Calculated properties

| Formula | Symmetry | Case | Functional | Result | observed |
|---|---|---|---|---|---|
| Ga$_2$Te$_3$ (digallium tritelluride) | P4$_2$/mnm, No. 136 | - | HSE06 hybrid DFT | calculated band gap 1.20 eV | Ga2Te3 (F-43m): band gap = 1.08 eV (optical absorption edge) |
| Mo3N2 | P63/mmc | (10-15) surface | r2SCAN meta-GGA | surface energy γ 2.71 J m-2 | - |